{"formula": "BaGe2As2", "sg": "#105", "xc": "PET-OMAD-S (machine-learned potential)", "atomic volume [A^3/atom]": 26.2, "observed": "volume = 26.26 Å³/atom (diffraction)"}